RuCo₂Ni₃Cu₂ (C2/m, no. 12) / r2SCAN / V/N 11.5 Å³/atom
ZrPd3 (I4/mmm) / PET-OMat-S (machine-learned potential) / V/N 16.5 Å³/atom; vs observed: ZrPd3 (P63/mmc): volume = 15.74 Å³/atom (diffraction)
TaMn₄Cd (F4̄3m, no. 216) / PBEsol / V/N 12.8 Å³/atom
V₃NiPt (Cmcm, no. 63) / PBEsol / V/N 12.8 Å³/atom
Nb5WSn2 (P-4m2) / PET-OMAD-S (machine-learned potential) / V/N 17.9 Å³/atom
V₄Fe₅Ga (P4/mmm, no. 123) / PET-OMat-S (machine-learned potential) / V/N 11.9 Å³/atom
Rb₂O₄ICl (C2/m, no. 12) / r2SCAN / V/N 21.1 Å³/atom
Ta3WSe8 (Cm) / r2SCAN+D3(BJ) / V/N 21.6 Å³/atom
Zr₄RuOs₃Fe₄Sn₄ (P4̄3m, no. 215) / PBEsol / V/N 15.7 Å³/atom
RbAg₃Se₂ (P3̄m1, no. 164) / HSE06 / V/N 33.6 Å³/atom; vs observed: RbAg3Se2 (C2/m): volume = 24.75 Å³/atom (diffraction)
Ac3La (Pm-3m) / MACE-MPA-0 (machine-learned potential) / V/N 43.3 Å³/atom
Ca₃Ag₂F₈ (P2/m, no. 10) / PBEsol / V/N 17.8 Å³/atom
Ca₂Sc₂AlSe₆ (C2/m, no. 12) / SG4 / V/N 23.3 Å³/atom
CaGa₂Al (Pnma, no. 62) / r2SCAN / V/N 21.1 Å³/atom
NaSnF₂Cl (P2₁/m, no. 11) / PBEsol / V/N 19.0 Å³/atom
In2AlGa5Sb2As6 (Fmm2) / mBEEF / V/N 25.8 Å³/atom
TiMn₂O₆ (P3̄1m, no. 162) / r2SCAN (remark: not the ground state) / V/N 9.5 Å³/atom
In₅AsSb₄ (I4̄, no. 82) / PBEsol / V/N 33.3 Å³/atom
BaWO₃ (Pm3̄m, no. 221) / r2SCAN / V/N 13.3 Å³/atom
Hf₂Au₃Cu (P4mm, no. 99) / r2SCAN / V/N 17.6 Å³/atom
Ti₂TaCo₃ (P4/mmm, no. 123) / r2SCAN+rVV10 / V/N 13.0 Å³/atom
Ir₃RhAl₁₂ (Imm2, no. 44) / PBEsol / V/N 15.2 Å³/atom
AlB2-type tantalum diboride / PBEsol / V/N 9.0 Å³/atom; vs observed: volume = 8.98 Å³/atom (diffraction)
Cu3Ni3Sn2 (Pm) / MACE-MPA-0 (machine-learned potential) / V/N 13.5 Å³/atom